DFT results

TaPt3Zn2 (space group P4/mmm)
functional: LDA
calculated VBM–CBM gap: 0.00 eV

Ti2TaAl5 (space group Pmmm)
functional: LDA
atomic volume: 15.3 Å³/atom

Pt2NiCuAl2 (space group R3m), shear strain of +2.25% between the [1-100] and [11-20] directions
functional: r2SCAN
minimum optical phonon frequency ω_min at the Γ point (imaginary modes negative): 65.28 1/cm

SrCuSeF (space group P4/nmm), uniaxially strained by +2% along [110]
functional: PET-OMAD-S (machine-learned potential)
energy relative to the unstrained structure: 1.310 meV/atom
uniaxial stress (+ tensile, − compressive): 1.188 GPa

L10 FePt (space group P4/mmm), external pressure of 12 GPa
functional: OFR2
atomic volume: 12.9 Å³/atom
measured: FePt (P4/mmm) at ambient pressure: volume 13.70 Å³/atom (diffraction)

CoPtAl2 (space group Pmc21)
functional: r2SCAN
D_calc: 9.457 g/cm3
avg. NN distance rNN: 2.433 Å
unit cell dimension a: 4.032 Å
lattice parameter b: 5.168 Å
unit-cell parameter c: 5.191 Å
average Pt-site bond length (11 nearest neighbors): 2.645 Å

W4ZnGeC2 (space group P-6m2)
functional: HSE06
remark: doubtful: it includes the strain energy of another functional's geometry
E_form: 0.18 eV per atom

AgSnSb (space group Ima2)
functional: r2SCAN-L
atomic volume: 24.5 Å³/atom